Calculated properties

formula, symmetry, case, theory, remark, result, measured
rhombohedral Al2 As1 In3 Sb4, No. 160, (0001)-plane biaxial strain: -1.5%, BEEF-vdW, -, average volume per atom 32.4 Å³/atom, -
trigonal Ag1 H6 Na1 Pt1, No. 149, -, SevenNet-0 (machine-learned potential), without LO-TO splitting, top zone-centre optical mode 2154 cm^-1, -
SnGeSTe, Cm, -, PBEsol, -, lowest ω_opt(Γ) (< 0 if imaginary) 22.80 cm^-1, -
Mg2CdP2, P3m1, -, r2SCAN, -, lowest ω_opt(Γ) (< 0 if imaginary) 111.8 cm^-1; average κL at 300 K 1.395 W/mK; lattice thermal conductivity perpendicular to the c axis at 300 K 1.356 W/mK; mean κ_lat of the monoisotopic crystal at T = 300 K 1.400 W/mK, -
BaAgBiSeS2, Pm, -, SCAN+rVV10, -, average electron effective mass 0.35 m₀, -
monoclinic In3 S2 Te2, No. 12, -, PET-OMat-S (machine-learned potential), -, E_f -0.37 eV atom⁻¹, -
4H-SnS2, P63mc, at 4.5 GPa, HSE06+D3(BJ), -, computed Eg (direct) 2.234 eV, "SnS2 (CdI2 type, P-3m1) at ambient pressure: smallest direct gap = 2.88 eV (single crystal, forbidden direct transitions, optical absorption)"
tetragonal Br1 Cl3 N4 Th4, No. 107, -, PBEsol, -, average volume per atom 19.2 Å³/atom, -
orthorhombic Au1 Ba4 Mg2 Pt1 Sn4, No. 44, -, r2SCAN, -, E_f -0.69 eV atom⁻¹, -
monoclinic Au2 In5 Sr1, No. 12, -, PBEsol, -, Debye characteristic temperature from elastic data 181.2 K, -
orthorhombic Mo1 N2 Ru1 Ti2, No. 44, -, optPBE-vdW, -, computed bandgap 0.00 eV, -
WMoS4, P-6m2, -2% uniaxial strain along [11-20], LDA, -, computed bandgap 0.86 eV, "unstrained WMoS4 (alloy, P63/mmc): band gap = 1.4 eV (photoluminescence at ambient conditions)"
MgHgZn2S4, R3m, -2.4% biaxial strain in the (0001) plane, PET-MAD-S 1.6+D3(BJ) (machine-learned potential), -, average volume per atom 20.9 Å³/atom, -
Hg5S3Te2, I-4m2, -, PBEsol, -, bulk modulus 52 GPa, -
rhombohedral F6 Ni1 Tl1, No. 148, -, r2SCAN+rVV10, -, average volume per atom 12.4 Å³/atom, -
tetragonal Ba1 Ni2 P2, No. 139, (001)-plane biaxial strain: +2.4%, HSE06, -, lowest ω_opt(Γ) (< 0 if imaginary) -78.24 cm^-1, -